bismite (Bi2O3), geometry: r2SCAN | CAM-B3LYP | theoretical least direct gap: 6.40 eV [measured: Bi2O3 (β, tetragonal, P-421c): band gap 2.58 eV]
L21 SnTiCo2 | DFT-PBEsol | net moment: 0.5 μB per atom [measured: saturation moment per atom 0.49 μB (full Heusler)]
OsGe2 (C2/m) | r²SCANh | theoretical least direct gap: 0.83 eV
Cu12Sb4S13 (I-43m) | RPBE | energy of formation: -0.2 eV per atom [measured: formation enthalpy -929.8 kJ/mol (powder, 298 K, EMF with a Cu+ solid electrolyte)]
ZnAl2O4 spinel (Fd-3m) | DFT-PBE | elastic constant C33: 273 GPa | elastic constant C44: 136 GPa | elastic constant C66: 136 GPa [measured: C44 139 GPa (spinel, single crystal, 298 K, Brillouin scattering)]
C49 ZrSi2 | vdW-DF3-opt2 | elastic constant C33: 282 GPa | elastic constant C44: 107 GPa | elastic constant C66: 110 GPa
Ag2Gd (I4/mmm, no. 139) | DFT (r2SCAN) | volume: 22 Å³ per atom [measured: volume 21.84 Å³/atom (diffraction)]
LaPO4 (P21/c), on the r2SCAN structure | diffusion Monte Carlo | cohesive energy: 6.52 eV per atom
monazite SmPO4 | RPBE | static permittivity: 14 [measured: static permittivity 11.1 (ceramic, at microwave frequency)]
Na2Ta4O11 (R-3c) | rev-vdW-DF2 | lattice constant a: 6.229 Å | lattice constant c: 36.860 Å [measured: a = 6.209, c = 36.619 Å (natrotantite)]
chalcopyrite ZnSiP2 (I-42d, no. 122) | RPBE | theoretical least direct gap: 1.49 eV [measured: smallest direct gap 2.96 eV (300 K, electroreflectance)]
Cu3Bi6S10I (Pnma, no. 62) | DFT-PBE | energy of formation: -0.3 eV per atom
AsSeI (P21/c, no. 14) | r²SCAN+D4 | energy of formation: -0.2 eV per atom
W5B21 (P63/m) | MS2 | lattice constant a: 8.925 Å | lattice constant c: 6.363 Å
Os4CeP12 (Im-3, no. 204) | RPBE | energy of formation: -0.6 eV per atom
InTi2C MAX phase | SCAN | volume: 15 Å³ per atom